| Compound | Space group | Theory | Atomic volume [Å^3/atom] | measured |
|---|---|---|---|---|
| CsTmHgS3 | Cmcm | r2SCAN+rVV10 | 27.4 | - |
| Rb2HgGeTe4 | I-42m | r2SCAN+rVV10 | 34.8 | - |
| Pd8Au2Te | C2/m | r2SCAN | 15.9 | - |
| 24R-silicon carbide | - | r2SCAN+rVV10 | 10.3 | volume = 10.37 Å³/atom (24-layer polytype, diffraction) |
| Mo7SF48 | Im-3m | HSE06+D3 | 18.1 | - |
| Ba3Pd2Bi3 | Cmcm | r2SCAN+rVV10 | 31.4 | - |
| ScCu4Sn | F-43m | r2SCAN | 14.5 | - |
| CsAlTe3 | P21/c | r2SCAN | 41.6 | - |